compound & symmetry & system & theory & remark & result & measured \\
\hline
WZrS4 & - & sheet, +1% uniaxial strain in its plane, at right angles to a shortest lattice vector & GGA-PBEsol & - & D(E) averaged from about 0.2 eV below to about 0.2 eV above E$_{F}$ 0.566 states/eV per atom & - \\
WMoCuAl5 & P4/mmm & +2.25% shear strain between [110] and [001] & GGA-PBEsol & - & D(E) averaged from about 0.2 eV below to about 0.2 eV above E$_{F}$ 0.118 states/eV per atom; E$_{strain}$ 2.539 meV per atom; τ$_{shear}$ 2.508 GPa & - \\
M'-YTaO4 & P2/c & -3% biaxial strain in the (100) plane & GGA-PBEsol & - & volume per atom 11.6 Å³/atom & unstrained YTaO4 (P2/c): volume = 12.22 Å³/atom (diffraction) \\
PbTiO$_{2}$S & Amm2 & at 8 GPa & optB86b-vdW & - & volume per atom 14.7 Å³/atom & - \\
Mg2Zn3S4Se & R3m & - & mBJ & - & harmonic average of the effective mass of holes over crystal directions 0.568 mₑ & - \\
Heusler LiAg$_{2}$In & - & - & SCAN & - & D(E) averaged from about 0.2 eV below to about 0.2 eV above E$_{F}$ 0.260 states/eV per atom; ⟨v$_{F}$⟩ 13.19 10⁵ m/s & - \\
ZrSeTe & - & nanosheet & PBE+SOC & - & calculated E$_{g}$ 0.00 eV & - \\
WTiCN & P2/m & - & PET-OMat-S (machine-learned potential) & without LO-TO splitting & top zone-centre optical mode 753 1/cm & - \\
InScN2 & P3m1 & - & DFT-LDA & - & elastic stiffness coefficient c$_{13}$ 126.2 GPa; elastic stiffness coefficient c$_{33}$ 84.67 GPa; elastic stiffness coefficient c$_{44}$ 69.04 GPa & - \\
PbZn$_{5}$SeTe$_{5}$ & P3m1 & - & GGA-PBEsol & - & formation energy from the elements -0.36 eV/atom & - \\
alpha-silicon nitride & P31c & +2.4% strain along [0001], no Poisson relaxation & GGA-PBE & - & average nearest-neighbor distance ⟨d$_{NN}$⟩ 1.751 Å; minimum first-shell distance around Si 1.747 Å; longest Si–X distance (X = first-shell neighbor) 1.780 Å & - \\
B2 AlCo & Pm-3m & - & PBE+SOC & - & calculated E$_{g}$ 0.00 eV & band gap = 0 eV (metallic, no gap) \\
YAgOTe & P3m1 & - & MACE-MPA-0 (machine-learned potential) & doubtful: it relaxed to a cell whose proportions differ from the given one's by over 8% & lowest zone-center optical phonon frequency (negative if imaginary) 41.74 1/cm & - \\
Mn$_{2}$Co$_{4}$SnSb & R-3m & lattice parameters set to Mn$_{2}$Co$_{4}$GeSb values & rVV10 & - & D(E) averaged from about 0.2 eV below to about 0.2 eV above E$_{F}$ 0.262 states/eV per atom; spin polarisation of the electronic states near the Fermi level 84.99 %; largest local spin magnetic moment μ$_{spin}$ 3.222 Bohr magnetons & - \\
A15 Nb$_{3}$Sb & - & - & PET-OMat-S (machine-learned potential) & - & volume per atom 18.8 Å³/atom & volume = 18.19 Å³/atom (diffraction) \\
Mg$_{2}$SnSiO$_{6}$ & R3 & +2.4% uniaxial strain parallel to [0001] & GGA-PBE & - & volume per atom 10.5 Å³/atom & - \\
carbon (C) & - & nanosheet, in-plane uniaxial ε = -1%, ⊥ shortest lattice translation & GGA-PBEsol & - & calculated E$_{g}$ 0.00 eV & - \\
ordered Sn$_{0.4}$Si$_{0.1}$Ge$_{0.5}$ & Imm2 & +1.5% equibiaxial strain in (001) & r²SCAN & - & cell parameter a 4.310 Å; cell length b 4.314 Å; lattice parameter c 29.83 Å; ρ$_{calc}$ 5.185 g cm⁻³; average nearest-neighbor distance ⟨d$_{NN}$⟩ 2.585 Å; minimum first-shell distance around Sn 2.617 Å & - \\
MnCoNi$_{6}$ & P4/mmm & +1.6% equibiaxial strain in (001) & r²SCAN & - & magnetic moment per atom 1.24 μB/atom & - \\
gallium arsenide (GaAs) & P6$_{3}$/mmc & - & DFT-LDA & - & volume per atom 25.1 Å³/atom & GaAs (F-43m): volume = 22.59 Å³/atom (diffraction) \\
PtNiSi & F-43m & at 20 GPa & revPBE & - & D(E) averaged from about 0.2 eV below to about 0.2 eV above E$_{F}$ 0.566 states/eV per atom; ⟨v$_{F}$⟩ 7.078 10⁵ m/s & - \\
Zr$_{2}$N$_{2}$O & P2$_{1}$/m & - & PET-MAD-S 1.6 (machine-learned potential) & - & lowest zone-center optical phonon frequency (negative if imaginary) -29.14 1/cm & - \\
AsPN$_{2}$Cl$_{4}$ & Cm & +3% uniaxial strain parallel to [010] & PBE+D3(BJ) & - & volume per atom 24.5 Å³/atom & - \\
FeTlOF$_{3}$ & P2$_{1}$ & - & r²SCAN & - & largest local spin magnetic moment μ$_{spin}$ 4.080 Bohr magnetons & - \\
NbSSe & - & sheet & GGA-PBEsol & without LO-TO splitting & top zone-centre optical mode 372 1/cm & - \\
Mg8SnSiGe2 & I4/mmm & - & PET-OMat-S (machine-learned potential) & - & lowest zone-center optical phonon frequency (negative if imaginary) 99.16 1/cm & - \\
cubic zirconia & Fm-3m & - & r²SCAN & doubtful: it includes the strain energy of another functional's geometry & formation energy from the elements -3.75 eV/atom & ZrO2 (monoclinic, P21/c): formation enthalpy = -1100 kJ/mol (298 K) \\
ZrRuC & P-62m & -1.2% equibiaxial strain in (11-20) & GGA-PBE & - & cell parameter a 6.289 Å; lattice parameter c 3.267 Å; ρ$_{calc}$ 8.997 g cm⁻³; average nearest-neighbor distance ⟨d$_{NN}$⟩ 2.362 Å; minimum first-shell distance around C 2.210 Å; longest C–X distance (X = first-shell neighbor) 2.524 Å & - \\
TiV$_{2}$NbO$_{8}$ & Pm & +6.75% [010]/[100] shear strain & GGA-PBE & - & D(E) averaged from about 0.4 eV below to about 0.4 eV above E$_{F}$ 0.307 states/eV per atom; spin polarisation of the electronic states near the Fermi level 60.15 %; largest local spin magnetic moment μ$_{spin}$ 1.297 Bohr magnetons; E$_{strain}$ 5.250 meV per atom; τ$_{shear}$ 1.481 GPa & - \\
zinc-blende CdSe & F-43m & - & GGA-PBEsol & - & volume per atom 28.2 Å³/atom & CdSe (P63mc): volume = 28.05 Å³/atom (diffraction) \\
ZrSi$_{7}$C$_{8}$ & Pm & - & GFN1-xTB (tight binding) & - & average electron effective mass 2.40 mₑ & - \\
famatinite-type Ga$_{0.75}$Al$_{0.25}$As & - & +3% uniaxial strain parallel to [100] & GFN1-xTB (tight binding) & - & lowest zone-center optical phonon frequency (negative if imaginary) 60.17 1/cm & - \\